CdI2-type tin diselenide by DD-r2SCANH -> calculated band gap 1.45 eV; vs experimental value: band gap 1.0 eV (1T layered hexagonal (trigonal), optical absorption)
Li2CaO2 (P-3m1) by HSE06 hybrid DFT -> calculated band gap 6.30 eV
trigonal Hf3PtSe8 (P-3m1, No. 164) by HSE06+D3(BJ) -> calculated band gap 0.35 eV
Ba4Cu (Pm-3m) by GGA-PBEsol -> calculated band gap 0.00 eV
monoclinic ordered CuGa0.5Al0.5TeSe (C2, No. 5) by HSE06 hybrid DFT -> calculated band gap 1.54 eV
orthorhombic TaNb2Sb3 (Imm2, No. 44), at p = 6 GPa by r2SCAN meta-GGA -> calculated band gap 0.00 eV
monoclinic YAgO2 (P2/m, No. 10) by DD-RSH-CAM+SOC -> calculated band gap 3.72 eV
K6Hg3O (C2/m), at 1 GPa by HSE06 hybrid DFT -> calculated band gap 0.00 eV
tetragonal Nb2Ge3 (I4/mmm, No. 139), using the W2Ge3 cell parameters by HSE06 hybrid DFT -> calculated band gap 0.00 eV
cubic Cs2RbAlF6 (Fm-3m, No. 225) by GGA-PBEsol -> calculated band gap 6.71 eV
tetragonal La2GeMoO8 (I-4, No. 82), +1.6% isotropic strain within the (001) plane by r2SCAN+SOC -> calculated band gap 2.85 eV
orthorhombic Ti6N (Cmmm, No. 65) by HSE12 -> calculated band gap 0.00 eV
Zn2AlBiO6 (R3), -1% biaxial strain in the (11-20) plane by PBE0 -> calculated band gap 3.21 eV
tetragonal ordered GaP0.2As0.8 (I-4, No. 82), using the In5PAs4 cell parameters by HLE17 -> calculated band gap 0.00 eV; vs experimental value: unstrained GaP0.2As0.8 (alloy, F-43m): band gap 1.62 eV (300 K)
trigonal Mo5W4 (P-3m1, No. 164) by r2SCAN+SOC -> calculated band gap 0.00 eV
tetragonal ZnHfN2 (I-42d, No. 122) by mTASK -> calculated band gap 3.30 eV
tetragonal ordered Cs0.5Rb0.5K2TeH (I4/mmm, No. 139), uniaxial strain ∥ [110]: -1.5% by AM05 -> calculated band gap 2.34 eV
monoclinic BiRhI6 (C2, No. 5) by HSE06+D3(BJ) -> calculated band gap 1.78 eV
In6GaP7 (R3m) by r2SCAN50 -> calculated band gap 3.64 eV
triclinic GaPSSe3 (P1, No. 1), using the AlPSSe3 cell parameters by GGA-PBEsol -> calculated band gap 1.32 eV
rhombohedral BeZnS2 (R3m, No. 160), +1.6% isotropic strain within the (0001) plane by r2SCAN-L -> calculated band gap 3.32 eV
Mg2GeZnO4 (Pmm2), on the lattice of Mg2SnZnO4 by GW (G0W0@r2SCAN) -> calculated band gap 2.59 eV
orthorhombic CaLaNiCu (Amm2, No. 38), uniaxial strain ∥ [001]: -1.5% by r2SCAN meta-GGA -> calculated band gap 0.00 eV
ZrCoZn (Cmcm) by PBEsol+DMFT -> calculated band gap 0.00 eV
tetragonal Ta3V3N4 (P4mm, No. 99) by HSE06 hybrid DFT -> calculated band gap 0.00 eV
rhombohedral HgSc4As4Se (R3m, No. 160) by HSE06 hybrid DFT -> calculated band gap 2.14 eV
cubic MgZrIrIn (F-43m, No. 216), uniaxial strain ∥ [110]: +1.5% by HSE06 hybrid DFT -> calculated band gap 1.06 eV
cubic ScAuZnAl (F-43m, No. 216) by rSCAN -> calculated band gap 0.00 eV
monoclinic ordered Ca0.2Ba0.8Se0.6S0.4 (Cm, No. 8) by HSE06 hybrid DFT -> calculated band gap 2.94 eV
CsLi2Cl2I (P21/m) by DD-RSH-CAM -> calculated band gap 7.77 eV
monoclinic Ba2CuAgCd2S5 (Cm, No. 8) by HISS -> calculated band gap 2.57 eV
rock-salt GaN (Fm-3m) by GGA-PBEsol -> calculated band gap 0.52 eV; vs experimental value: GaN (P63mc): band gap 3.4 eV (bulk)